{"formula": "CuNb2AsS2", "sg": "No. 164", "xc": "r²SCAN", "magnetic moment per atom [μB/atom]": 0.00}
{"formula": "AsCl2F", "sg": "No. 62", "xc": "HSE06+D3", "magnetic moment per atom [μB/atom]": 0.00}
{"formula": "La2Si2As2P3H", "sg": "No. 4", "xc": "r²SCAN", "magnetic moment per atom [μB/atom]": 0.00}
{"formula": "Ti2Co21B6", "sg": "Fm-3m", "xc": "r²SCAN", "remark": "the magnetic order is undecided", "magnetic moment per atom [μB/atom]": 0.88}
{"formula": "cubic BaFeO3", "sg": "Pm-3m", "measured": "saturation moment per atom = 0.7 μB (cubic perovskite, powder, in a saturating field, magnetisation)", "xc": "r²SCAN", "magnetic moment per atom [μB/atom]": 0.80}
{"formula": "Cs3TlHf2O6", "sg": "No. 40", "xc": "r²SCAN", "magnetic moment per atom [μB/atom]": 0.00}
{"formula": "RbBa4(AsO4)3", "sg": "P63", "xc": "r2SCAN0", "magnetic moment per atom [μB/atom]": 0.00}
{"formula": "rutile titanium dioxide", "xc": "HSE06+D3", "magnetic moment per atom [μB/atom]": 0.00}
{"formula": "Ba2PbInTi2Nb2O12", "sg": "No. 115", "xc": "r²SCAN", "magnetic moment per atom [μB/atom]": 0.00}
{"formula": "KTa2RuTe3", "sg": "No. 6", "xc": "vdW-DF3-opt2", "magnetic moment per atom [μB/atom]": 0.00}
{"formula": "ZrNb5In2", "sg": "No. 115", "xc": "r2SCAN+rVV10", "magnetic moment per atom [μB/atom]": 0.00}
{"formula": "La3AlO6", "sg": "No. 36", "xc": "r²SCAN", "magnetic moment per atom [μB/atom]": 0.00}
{"formula": "BaTiO3", "sg": "Amm2", "xc": "r²SCAN", "magnetic moment per atom [μB/atom]": 0.00}
{"formula": "ZnSnO2", "sg": "Pbca", "xc": "HSE06", "magnetic moment per atom [μB/atom]": 0.00}
{"formula": "SiAsH", "sg": "No. 160", "xc": "r2SCAN+rVV10", "magnetic moment per atom [μB/atom]": 0.00}
{"formula": "PmPd7As2", "sg": "No. 225", "xc": "r²SCAN", "remark": "4f moments left out", "magnetic moment per atom [μB/atom]": 0.00}
{"formula": "Al6TeO12", "sg": "No. 148", "xc": "HSE06", "magnetic moment per atom [μB/atom]": 0.00}
{"formula": "TaOsP", "sg": "No. 216", "xc": "r²SCAN", "magnetic moment per atom [μB/atom]": 0.00}
{"formula": "HgBe4Te4S", "sg": "No. 160", "xc": "r²SCAN", "magnetic moment per atom [μB/atom]": 0.00}
{"formula": "HgZn3", "sg": "Pm-3m", "xc": "r²SCAN", "magnetic moment per atom [μB/atom]": 0.00}
{"formula": "RaPo", "sg": "Pm-3m", "xc": "GGA-PBEsol", "magnetic moment per atom [μB/atom]": 0.00}
{"formula": "Na2PdC2", "sg": "P-3m1", "xc": "r²SCAN", "magnetic moment per atom [μB/atom]": 0.00}
{"formula": "LiSiSe", "sg": "No. 164", "xc": "r2SCAN+rVV10", "magnetic moment per atom [μB/atom]": 0.00}
{"formula": "Sn5Se7", "sg": "C2/m", "xc": "r2SCAN+rVV10", "magnetic moment per atom [μB/atom]": 0.00}
{"formula": "Sc3Mg7N2", "sg": "P-3m1", "xc": "r²SCAN", "remark": "the magnetic order is undecided", "magnetic moment per atom [μB/atom]": 0.00}
{"formula": "Tl6TeO12", "sg": "No. 148", "xc": "r²SCAN", "magnetic moment per atom [μB/atom]": 0.00}
{"formula": "BeGe3O7", "sg": "No. 63", "xc": "r²SCAN", "magnetic moment per atom [μB/atom]": 0.00}
{"formula": "Y3Mg3N5", "sg": "No. 194", "xc": "HSE06", "magnetic moment per atom [μB/atom]": 0.00}
{"formula": "ThSe", "sg": "Fm-3m", "xc": "GGA-PBEsol", "magnetic moment per atom [μB/atom]": 0.00}
{"formula": "Ba3Mn2O8 (barium manganate(V))", "sg": "No. 166", "xc": "r2SCAN+U", "magnetic moment per atom [μB/atom]": 0.00}
{"formula": "La6Mg3W4N16", "sg": "No. 220", "xc": "r²SCAN", "magnetic moment per atom [μB/atom]": 0.00}
{"formula": "Bi2OF3", "sg": "Pn-3m", "xc": "r2SCAN+rVV10", "magnetic moment per atom [μB/atom]": 0.00}